Calculated properties

hexagonal BN (P-6m2, No. 187), (0001)-plane biaxial strain: +3%, cell clamped out of plane
functional: rev-vdW-DF2
strain energy Es: 49.62 meV/atom
direction-averaged in-plane stress σip (positive for tension): 28.30 GPa

triclinic Na3LiFe4O8 (P1, No. 1)
functional: PBE
theoretical lowest direct band-gap energy E_dir: 1.515 eV

Zr3O (R-3c)
functional: PBE
unit-cell edge length a: 5.660 Å
unit cell dimension c: 15.63 Å
theoretical density: 6.654 g cm⁻³
mean distance to the closest neighbouring atom: 2.275 Å
measured: a = 5.63, c = 15.592 Å (diffraction)

Ca2SnO4 (Pbam), -0.5% uniaxial strain along [001]
functional: PBE
unit-cell edge length a: 5.795 Å
lattice constant b: 9.849 Å
unit cell dimension c: 3.286 Å
theoretical density: 4.655 g cm⁻³
mean distance to the closest neighbouring atom: 2.178 Å
d_min(Sn–first shell): 2.058 Å
measured: Ca2SnO4 (Pbam): a = 5.754, b = 9.702, c = 3.266 Å (diffraction, on the paper's own axes)

tetragonal PbTiO3 (P4mm, No. 99), (001)-plane biaxial strain: -1%
functional: PBE
theoretical E_gap: 1.94 eV

HfCoVSi2 (I-4m2), on the lattice of HfCoNiSi2
functional: LDA
theoretical E_gap: 0.00 eV

orthorhombic HfZr3CN3 (Amm2, No. 38), uniaxially strained by -2.4% along [001]
functional: PBEsol
near-Fermi-level density of states (DOS, window half-width ≈ 0.2 eV): 0.259 states/eV per atom
strain energy Es: 13.04 meV/atom
uniaxial stress σ (positive in tension): -15.16 GPa

Cs3K3O2Br2 (Fmmm)
functional: PW91
theoretical lowest direct band-gap energy E_dir: 0.539 eV

tetragonal PbZnO2 (P4mm, No. 99)
functional: rev-vdW-DF2
theoretical E_gap: 1.50 eV

cubic SrF2, (001)-plane biaxial strain: +0.5%
functional: PBE
strain energy Es: 0.314 meV/atom
direction-averaged in-plane stress σip (positive for tension): 0.633 GPa

trigonal In3Ga5P8 (P3m1, No. 156)
functional: PBE
theoretical E_gap: 0.62 eV

Ge2STe (Cm), +1% biaxial strain in the (001) plane
functional: GLLB-SC
hole conductivity effective mass (directional harmonic mean): 0.344 mₑ